At the DFT-r2SCAN level, Sc3Pb2N2 (P-3m1, no. 164) shows an average volume per atom of 17.6 Å³ per atom.
At the r²SCAN+rVV10 level, Ag2ZnSnTe2S2 (Fmm2) shows an average volume per atom of 26.8 Å³ per atom.
According to DFT-r2SCAN, BaZrP2 (I4/mcm, no. 140) has an average volume per atom of 27.4 Å³ per atom.
At the DFT-r2SCAN level, Ti9Be4C9 (R-3m, no. 166) shows an average volume per atom of 9.3 Å³ per atom.
According to DFT-r2SCAN, Ir19Al17Si25 (I-4m2, no. 119) has an average volume per atom of 15.1 Å³ per atom.
According to DFT-HSE06, TlAuS2 (P4bm, no. 100) has an average volume per atom of 26.3 Å³ per atom.
At the r²SCAN+rVV10 level, K2Se2 (P-62m, no. 189) shows an average volume per atom of 33.8 Å³ per atom.
According to DFT-r2SCAN, PdPS (Pbcn, no. 60) has an average volume per atom of 18.7 Å³ per atom.
According to r²SCAN+rVV10, InGaSe3 (P31c, no. 159) has an average volume per atom of 26.2 Å³ per atom.
At the r²SCAN+rVV10 level, SrGdCuSe3 (Pnma, no. 62) shows an average volume per atom of 24.5 Å³ per atom.
According to r²SCAN+rVV10, K24Mg3AlI32 (Fm-3m, no. 225) has an average volume per atom of 44.4 Å³ per atom.
According to r²SCAN+rVV10, β′-As2Te3 (P21/m) has an average volume per atom of 28.6 Å³ per atom. Experimentally, As2Te3 (C2/m) has a volume of 28.35 Å³/atom (300 K, diffraction).